Mo, biaxially strained by +1.5% in the (001) plane; optB88-vdW; calculated energy band gap 0.00 eV; vs measured: unstrained Mo (Im-3m): band gap = 0 eV (a metal, no gap)
ReMoSe4 (space group P-6m2); PW91; magnetic moment per atom 0.09 μ_B/atom